When ordered BeTe0.6Se0.4 (No. 5) is calculated with r²SCAN+rVV10, the average volume per atom is 20.2 A^3/atom.
We ran r²SCAN+rVV10 on 1T-Gd2CCl2 and found that its average volume per atom is 22.4 A^3/atom. Experimentally, it has a volume of 23.20 Å³/atom (diffraction).
When Pb2Bi2S5 (Pnma) is calculated with r²SCAN+rVV10, the average volume per atom is 25.9 A^3/atom.
We ran r²SCAN+rVV10 on Co1 In2 (No. 70) and found that its average volume per atom is 18.2 A^3/atom. Experiment gives it a volume of 18.46 Å³/atom (diffraction).
We ran r²SCAN+rVV10 on Ba12 O5 Si3 (No. 230) and found that its average volume per atom is 32.3 A^3/atom.
We ran r²SCAN+rVV10 on L12 zirconium trialuminide (No. 221) and found that its average volume per atom is 17.0 A^3/atom. Measurements on ZrAl3 (I4/mmm) find a volume of 17.28 Å³/atom (diffraction).
When Mg2RhGe2 (C2/m) is calculated with r²SCAN, the average volume per atom is 17.8 A^3/atom.
We ran r²SCAN+rVV10 on In1 N4 P1 Zn2 (No. 7) and found that its average volume per atom is 11.5 A^3/atom.